Calculated properties

With DD-RSH-CAM, we obtain for BIn$_{3}$P$_{4}$ (P-4m2, no. 115) a computed lowest direct bandgap of 0.869 eV.
With PBE0, we obtain for CuMgP (F-43m, no. 216) a computed lowest direct bandgap of 2.523 eV.
Calculations on ordered Mg$_{0.4}$Cd$_{0.4}$Hg$_{0.2}$Te (R3m, no. 160) with AM05 yield a computed lowest direct bandgap of 0.759 eV.
Measurements on unstrained Li2GeO3 (Cmc21) find an optical gap of 6.0 eV. With r²SCAN, we obtain for lithium metagermanate (Cmc2$_{1}$, no. 36) (cell parameters taken from Li$_{2}$SiO$_{3}$) a computed lowest direct bandgap of 4.664 eV.
Calculations on hexagonal perovskite Ba$_{5}$O$_{15}$Ta$_{4}$ ([1-100] axis strained uniaxially by -1.6%) with HSE yield a computed lowest direct bandgap of 4.702 eV, a strain energy E$_{s}$ of 2.394 meV/atom and a uniaxial tensile stress (negative in compression) of -3.372 GPa.
With r²SCAN, we obtain for AlAs$_{4}$GaIn$_{4}$P$_{2}$ (Cm, no. 8) a computed lowest direct bandgap of 0.639 eV.
Calculations on Mg$_{2}$P$_{2}$Zn (P3m1, no. 156) (cell parameters taken from Mg$_{2}$ZnAs$_{2}$) with HISS+SOC yield a computed lowest direct bandgap of 2.139 eV.
With HSE, we obtain for CHf$_{2}$N$_{4}$ (P-3m1, no. 164) ([0001] axis strained uniaxially by +2%) a computed lowest direct bandgap of 3.947 eV, a strain energy E$_{s}$ of 4.249 meV/atom and a uniaxial tensile stress (negative in compression) of 5.796 GPa.
Experimentally, MgSiN2 (Pna21) has a smallest direct gap of 6.35 eV (film, optical transmittance). Calculations on chalcopyrite MgSiN2 (I-42d) (+3% biaxial strain in the (001) plane, other dimensions held) with DD-RSH-CAM yield a computed lowest direct bandgap of 5.811 eV.
Calculations on ordered K$_{0.5}$Na$_{0.5}$MgSi$_{2}$O$_{5}$F (C2/m, no. 12) ([100] axis strained uniaxially by -1.5%) with AM05 yield a computed lowest direct bandgap of 5.517 eV.
With HSE, we obtain for AgBaP (P-6m2, no. 187) ([0001] axis strained uniaxially by -3%) a computed lowest direct bandgap of 1.447 eV, a strain energy E$_{s}$ of 6.560 meV/atom and a uniaxial tensile stress (negative in compression) of -2.622 GPa.
With LDA, we obtain for double perovskite strontium aluminum niobate (+1% (110) biaxial strain, out-of-plane dimension fixed) a computed lowest direct bandgap of 2.975 eV.
Calculations on HgSTe$_{2}$Zn$_{2}$ (Imm2, no. 44) (cell parameters taken from Cd$_{2}$HgSTe$_{2}$) with revTPSS (remark: doubtful: the gap is so narrow that the bands may be crossed or inverted) yield a computed lowest direct bandgap of 0.100 eV.
Calculations on Cd$_{3}$S$_{2}$Te (C2, no. 5) with HSE (remark: doubtful) yield a computed lowest direct bandgap of 1.328 eV.
Calculations on As$_{4}$Ga$_{2}$SiZn (I-42m, no. 121) (+2% biaxial strain parallel to (100)) with HISS yield a computed lowest direct bandgap of 1.887 eV, a strain energy E$_{s}$ of 7.344 meV/atom and a mean biaxial stress (tension positive) of 2.624 GPa.
In experiments on unstrained MgSe (zinc blende, F-43m), the band gap is 4.05 eV (300 K). With M06-2X, we obtain for wurtzite MgSe (P63mc) (+1.5% biaxial strain in the (11-20) plane) a computed lowest direct bandgap of 5.664 eV.